Computed values

We ran DFT-HSE06 on tetragonal thorium nitride chloride in P4/nmm, No. 129 and found that its lattice constant a is 4.079 Å, its lattice constant c is 6.985 Å, its density is 8.045 g/cm³, its mean distance to the nearest neighbour is 2.626 Å and its shortest distance between two atoms is 2.338 Å. Measurements on it find a = 4.095, c = 6.901 Å (X-ray diffraction). We ran DFT-PBEsol on Cd3ZnO4 in Pmn21 and found that its lattice constant a is 7.016 Å, its lattice constant b is 6.087 Å and its lattice constant c is 5.575 Å. When tetragonal SrCu2B2O6 in I4/mcm, No. 140 is calculated with DFT-HSE06 (remark: not the ground state), the lattice constant a is 9.019 Å and the lattice constant c is 6.761 Å. Experiment gives it a = 9.001, c = 6.655 Å (diffraction). We ran DFT-r2SCAN on a scandium dopant on a niobium site in rock-salt niobium(IV) carbide in Fm-3m, No. 225 (substituted fraction x = 1/16) and found that its lattice constant a is 4.487 Å, its mean distance from the doped site to its 6 nearest neighbours is 2.263 Å and its change in volume per atom is 0.369 %. We ran DFT-PBEsol on a cadmium dopant on a titanium site in cubic Ba2TiNbO6 in Fm-3m, No. 225 (substituted fraction x = 1/4) and found that its lattice constant a is 8.129 Å, its mean distance from the doped site to its 6 nearest neighbours is 2.176 Å and its change in volume per atom is 3.135 %. We ran DFT-r2SCAN on a phosphorus dopant on an arsenic site in triclinic H2CuFe2As2O10 in P-1, No. 2 (substituted fraction x = 1/4) (remark: not the ground state) and found that its lattice constant a is 5.108 Å, its lattice constant b is 5.263 Å, its lattice constant c is 7.521 Å, its mean distance from the doped site to its 4 nearest neighbours is 1.545 Å and its change in volume per atom is -1.458 %. When tetragonal Ti2ZnAl in P4/mmm, No. 123 is calculated with DFT-r2SCAN, the lattice constant a is 2.812 Å and the lattice constant c is 7.882 Å. When SrLa3Al8 in P3m1 is calculated with DFT-r2SCAN, the lattice constant a is 5.767 Å and the lattice constant c is 9.455 Å. We ran DFT-r2SCAN on W substituting for Mo in Mo6BiSe8 in R-3 (1 in 12) (remark: doubtful: the cells may differ in a second way, such as a distortion that only some of them made, so their differences needn't come from the stated change) and found that its lattice constant a is 9.668 Å, its lattice constant c is 11.83 Å and its change in volume per atom is 0.955 %. We ran DFT-r2SCAN on cubic TaPtCuZn in F-43m, No. 216 and found that its lattice constant a is 6.166 Å. When mcbirneyite (copper(II) orthovanadate) is calculated with DFT-r2SCAN, the lattice constant a is 5.077 Å, the lattice constant b is 5.426 Å and the lattice constant c is 6.493 Å. Experiment gives it a = 5.185, b = 5.345, c = 6.51 Å (triclinic, powder XRD, on the paper's own axes). We ran DFT-r2SCAN on monoclinic Au2Cu8Ge in C2/m, No. 12 and found that its lattice constant a is 12.95 Å, its lattice constant b is 5.244 Å, its lattice constant c is 4.520 Å, its density is 10.80 g/cm³, its mean distance to the nearest neighbour is 2.546 Å and its β of the conventional cell is 102.3 °. When As substituting for Ge in Si4C3Ge in Amm2 (1 in 4) is calculated with DFT-r2SCAN, the lattice constant a is 3.151 Å, the lattice constant b is 6.658 Å, the lattice constant c is 9.461 Å, the mean distance from the doped site to its 4 nearest neighbours is 2.264 Å and the change in volume per atom is -1.537 %. We ran DFT-HSE06 on a palladium dopant on a cadmium site in wurtz-stannite Ag2CdSiS4 (substituted fraction x = 1/4) and found that its lattice constant a is 7.763 Å, its lattice constant b is 6.910 Å, its lattice constant c is 6.632 Å, its mean distance from the doped site to its 4 nearest neighbours is 2.507 Å and its change in volume per atom is -1.258 %. When monoclinic Zr2Ta2WC5 in Cm, No. 8 is calculated with DFT-r2SCAN, the lattice constant a is 5.547 Å, the lattice constant b is 3.202 Å and the lattice constant c is 13.21 Å. When a zinc dopant on a magnesium site (site 1 of 2) in rhombohedral SrMg2Rh in R3m, No. 160 (substituted fraction x = 1/16) is calculated with DFT-r2SCAN, the lattice constant a is 4.587 Å, the lattice constant c is 16.87 Å, the mean distance from the doped site to its 6 nearest neighbours is 2.716 Å and the change in volume per atom is -1.328 %. We ran DFT-r2SCAN on an oxygen dopant on a carbon site in tetragonal Ti2VCN2 in I4mm, No. 107 (substituted fraction x = 1/5) and found that its lattice constant a is 2.989 Å, its lattice constant c is 12.73 Å, its mean distance from the doped site to its 6 nearest neighbours is 2.193 Å and its change in volume per atom is 1.034 %. We ran DFT-r2SCAN on an arsenic dopant on a germanium site (site 8 of 9) in monoclinic ordered Ge0.5625Si0.4375 in Cm, No. 8 (substituted fraction x = 1/18) and found that its lattice constant a is 13.03 Å, its lattice constant b is 3.963 Å, its lattice constant c is 13.57 Å, its mean distance from the doped site to its 4 nearest neighbours is 2.478 Å and its change in volume per atom is 0.101 %. We ran DFT-r2SCAN on a lithium dopant on an indium site in chalcopyrite copper indium sulfide in I-42d, No. 122 (with 25% lithium) and found that its lattice constant a is 5.455 Å, its lattice constant c is 11.06 Å, its mean distance from the doped site to its 4 nearest neighbours is 2.410 Å and its change in volume per atom is -3.020 %. We ran DFT-r2SCAN on Ti substituting for Mo (site 1 of 2) in γ'-MoC in P63/mmc (1 in 16) and found that its lattice constant a is 2.922 Å, its lattice constant c is 11.34 Å, its mean distance from the doped site to its 6 nearest neighbours is 2.221 Å and its change in volume per atom is 0.232 %. When Ga substituting for Hg (site 3 of 3) in Hg5Se3Te2 in Cm (1 in 15) is calculated with DFT-r2SCAN, the lattice constant a is 7.716 Å, the lattice constant b is 22.48 Å, the lattice constant c is 4.478 Å, the mean distance from the doped site to its 4 nearest neighbours is 2.565 Å and the change in volume per atom is -0.311 %. We ran DFT-r2SCAN on As substituting for Se in PbSe2 in I4/mcm (1 in 16) and found that its lattice constant a is 6.449 Å, its lattice constant c is 7.859 Å, its mean distance from the doped site to its nearest neighbour is 2.387 Å and its change in volume per atom is -0.176 %. When monoclinic TiPt4Pd3Si8 in Pm, No. 6 is calculated with DFT-r2SCAN, the lattice constant a is 5.579 Å, the lattice constant b is 3.514 Å and the lattice constant c is 12.32 Å. We ran DFT-r2SCAN on a copper dopant on a magnesium site in tetragonal ordered Mg0.4Cd0.6S0.8Te0.2 in I-4m2, No. 119 (with 25% copper) and found that its lattice constant a is 4.199 Å, its lattice constant c is 28.76 Å, its mean distance from the doped site to its 4 nearest neighbours is 2.330 Å and its change in volume per atom is -2.340 %. When a (101) film of Sr2Ag (about 10 Å thick) is calculated with DFT-PBEsol, the lattice constant a is 6.564 Å, the lattice constant b is 6.564 Å, the mean distance to the nearest neighbour is 3.131 Å and the height between the outermost atoms is 8.678 Å. We ran DFT-r2SCAN on a phosphorus dopant on an arsenic site (site 3 of 3) in rhombohedral ordered InAs0.875Sb0.125 in R3, No. 146 (substituted fraction x = 1/14) and found that its lattice constant a is 10.65 Å, its lattice constant c is 13.01 Å, its mean distance from the doped site to its 4 nearest neighbours is 2.625 Å and its change in volume per atom is -0.654 %. We ran DFT-r2SCAN on a zirconium dopant on a hafnium site (site 1 of 2) in rhombohedral ordered Hf0.375Ti0.625N in R-3m, No. 166 (with 11.1% zirconium) and found that its lattice constant a is 3.079 Å, its lattice constant c is 60.32 Å, its mean distance from the doped site to its 6 nearest neighbours is 2.256 Å and its change in volume per atom is 0.136 %. When PtAl4Si in P4/mmm is calculated with DFT-r2SCAN, the lattice constant a is 4.247 Å and the lattice constant c is 5.780 Å. We ran DFT-r2SCAN on a phosphorus dopant on a silicon site (site 1 of 8) in triclinic SnSi8C in P1, No. 1 (substituted fraction x = 1/32) and found that its lattice constant a is 3.765 Å, its lattice constant b is 5.311 Å, its lattice constant c is 10.04 Å, its mean distance from the doped site to its 4 nearest neighbours is 2.434 Å and its change in volume per atom is -0.306 %. We ran DFT-PBEsol on a germanium dopant on a tin site (site 1 of 3) in monoclinic Pb4Sn3S5Se2 in Cm, No. 8 (substituted fraction x = 1/9) and found that its lattice constant a is 7.191 Å, its lattice constant b is 4.156 Å, its lattice constant c is 23.87 Å, its mean distance from the doped site to its 6 nearest neighbours is 2.804 Å and its change in volume per atom is -0.769 %. We ran DFT-PBEsol on a (001) film of RhAsTe (about 12 Å thick) and found that its lattice constant a is 6.150 Å, its lattice constant b is 6.150 Å, its mean distance to the nearest neighbour is 2.477 Å and its height between the outermost atoms is 10.79 Å. When Ga substituting for Si in BaZnSi in P63/mmc (25% Ga) is calculated with DFT-r2SCAN, the lattice constant a is 4.367 Å, the lattice constant c is 9.927 Å, the mean distance from the doped site to its 3 nearest neighbours is 2.521 Å and the change in volume per atom is 1.597 %.